Simulation summary

| Compound | Space group | Case | Functional | Remark | Result | experimental value |
|---|---|---|---|---|---|---|
| Ga5N2P2As | No. 44 | uniaxial strain ε = +1% along [010] | DFT (PBEsol) | - | theoretical minimum direct energy gap 0.454 eV | - |
| Mn3AlTe6 | No. 6 | - | v2-sregTM | - | DOS within ~0.2 eV of E_F 0.383 states/eV per atom; near-E_F spin polarization 46.95 %; maximum spin magnetic moment on a single atom 3.572 Bohr magnetons | - |
| CaRuIn | No. 62 | - | r²SCAN+rVV10 | - | theoretical E_g 0.00 eV | - |
| CrPt7 | No. 139 | uniaxial strain ε = +1.5% along [001] | r2SCAN meta-GGA | doubtful | strain energy 2.224 meV per atom | - |
| MgCu7S5Se3 | P3m1 | +0.5% biaxial strain in the (0001) plane | DFT (PBEsol) | - | DOS within ~0.4 eV of E_F 0.745 states/eV per atom; strain energy 0.239 meV per atom; avg. in-plane stress (+ = tension) 0.466 GPa | - |
| SrPdNiSi5 | No. 44 | - | AM05 | - | DOS within ~0.2 eV of E_F 0.289 states/eV per atom | - |
| Y2ScNi9 | No. 166 | at a pressure of 4.5 GPa | DFT (PBEsol) | - | average volume per atom 13.1 Å³ per atom | - |
| MgAg2SnS4 | No. 111 | - | rSCAN | - | hole conductivity effective mass (directional harmonic mean) 0.499 m0 | - |
| Pt2PdNiSi4 | No. 6 | - | MACE-MPA-0 (machine-learned potential) | - | Voigt–Reuss–Hill shear modulus 70.97 GPa; Young's modulus (Voigt–Reuss–Hill average) 187.1 GPa; Hill-averaged Poisson ratio 0.318; longitudinal wave velocity of the polycrystalline aggregate 5.250 km s⁻¹; polycrystalline transverse sound velocity 2.712 km s⁻¹; Debye temperature from elastic constants 371.9 K | - |
| Cd2ZnO2Cl2 | C2/m | - | SevenNet-l3i5 (machine-learned potential) | without LO-TO splitting | highest optical phonon frequency at Γ 620 1/cm | - |
| Mg4MnSe4Te | No. 82 | - | HSE06 hybrid DFT | - | average volume per atom 27.6 Å³ per atom | - |
| C4H12Br4FeAs | No. 216 | - | HSE06+D3 | - | a-axis lattice constant 11.17 Å; D_calc 2.435 g/cm^3; average nearest-neighbour interatomic distance 1.411 Å; smallest first-neighbour distance of bromine 2.344 Å; first-shell Br bond distance (max.) 2.344 Å | - |
| CsRbWO4 | No. 82 | cell parameters taken from CsRbOsO4 | DFT-LDA | - | CBM effective mass 0.62 m0 | - |
| Au2Mn | No. 139 | - | DFT (PBEsol) | - | E_form -0.08 eV/atom | - |
| Sn3Ti2Se7Te3 | P3m1 | - | vdW-DF2 | doubtful: it includes the strain energy of another functional's geometry | E_form -0.38 eV/atom | - |
| Al4S4TeSe | No. 8 | - | r²SCAN+D3(BJ) | - | theoretical E_g 1.25 eV | - |
| Pd2Se3 | No. 166 | - | rVV10 | - | average volume per atom 20.3 Å³ per atom | - |
| ZnV2O2F8 | C2/m | at 1 GPa | rev-vdW-DF2 | - | average volume per atom 13.7 Å³ per atom | - |
| CdHgZn2S4 | No. 5 | - | HSEsol | - | theoretical E_g 1.94 eV | - |
| C6FI2N3O6 | No. 5 | at a pressure of 0.5 GPa | rVV10 | doubtful | CBM effective mass 4.35 m0 | - |
| trirutile MgBi2O6 | - | (001) in-plane biaxial strain of -1% | r2SCAN meta-GGA | - | a-axis lattice constant 4.798 Å; unit cell dimension c 9.847 Å; D_calc 7.887 g/cm^3; average nearest-neighbour interatomic distance 2.074 Å; smallest first-neighbour distance of bismuth 2.093 Å; first-shell Bi bond distance (max.) 2.117 Å | unstrained MgBi2O6 (P42/mnm): a = 4.826, c = 9.719 Å (powder) |
| C5H13Cl3N2Mn | No. 4 | - | SevenNet-0+D3(BJ) (machine-learned potential) | - | Voigt–Reuss–Hill shear modulus 3.99 GPa; Young's modulus (Voigt–Reuss–Hill average) 10.96 GPa; Hill-averaged Poisson ratio 0.375 | - |
| InB3P4 | No. 115 | - | MACE-MPA-0 (machine-learned potential) | - | average volume per atom 14.4 Å³ per atom | - |
| Cs2PdSe2 | Immm | - | CAM-B3LYP | - | theoretical E_g 4.79 eV | - |
| TaTiMoPd | No. 99 | [100]–[001] shear strain: +3% | r2SCAN meta-GGA | - | average nearest-neighbour interatomic distance 2.707 Å; smallest first-neighbour distance of molybdenum 2.691 Å; first-shell Mo bond distance (max.) 3.224 Å | - |
| Ag2Fe3Ge | No. 166 | - | WC | not the ground state | DOS within ~0.2 eV of E_F 0.963 states/eV per atom; near-E_F spin polarization -54.07 %; maximum spin magnetic moment on a single atom 2.343 Bohr magnetons | - |
| cubic perovskite BaTiO3 | - | at a pressure of 4 GPa | PET-OMat-S (machine-learned potential) | - | average volume per atom 12.8 Å³ per atom | BaTiO3 (Pm-3m) at ambient pressure: volume = 12.86 Å³/atom (diffraction) |
| Ca3ZnO | No. 221 | - | HSE06 hybrid DFT | - | DOS within ~0.2 eV of E_F 0.440 states/eV per atom; C44 46.89 GPa | - |
| B2 IrAl | No. 221 | (111) in-plane biaxial strain of +1.5% | HSE06 hybrid DFT | - | strain energy 9.053 meV per atom; avg. in-plane stress (+ = tension) 7.056 GPa | - |
| Ag3In4 | C2/m | - | SevenNet-0 (machine-learned potential) | - | average volume per atom 24.5 Å³ per atom | - |
| Ti3PtS8 | R-3m | - | AK13 | - | theoretical minimum direct energy gap 0.638 eV | - |
| Sr6CSeCl6 | P4/mmm | on the lattice of Sr6CTeCl6 | r2SCAN meta-GGA | - | C44 14.52 GPa; Hill-averaged Poisson ratio 0.216; longitudinal wave velocity of the polycrystalline aggregate 4.186 km s⁻¹; polycrystalline transverse sound velocity 2.518 km s⁻¹; Debye temperature from elastic constants 262.4 K | - |